According to r²SCANh, B20 PtAl [P213] has a cell volume per atom of 14.4 Å^3/atom. According to vdW-DF3-opt2, HgIn2S4 [Fd-3m] has a cell volume per atom of 23.5 Å^3/atom. In experiments on HgIn2S4 (Fd-3m), the volume is 22.57 Å³/atom (diffraction). According to optB86b-vdW, orthorhombic platinum silicide [Pnma] has a cell volume per atom of 15.2 Å^3/atom. Experimentally, PtSi (Pnma) has a volume of 14.95 Å³/atom (diffraction). At the vdW-DF-cx level, InGaO3 II shows a cell volume per atom of 11.6 Å^3/atom. As measured, it has a volume of 11.42 Å³/atom (diffraction). At the revPBE level, C15 lanthanum dialuminide shows a cell volume per atom of 22.9 Å^3/atom. At the AM05 level, ScNi [Pm-3m] shows a cell volume per atom of 15.2 Å^3/atom. Measurements on it find a volume of 15.94 Å³/atom (diffraction). According to r²SCAN+D3, NbSe3 [P21/m] has a cell volume per atom of 21.6 Å^3/atom. In the lab, NbSe3 (P21/m) shows a volume of 21.30 Å³/atom (diffraction). At the revTPSS level, Zn2GeO4 [R-3] shows a cell volume per atom of 13.7 Å^3/atom. As measured, Zn2GeO4 (R-3) has a volume of 13.41 Å³/atom (diffraction).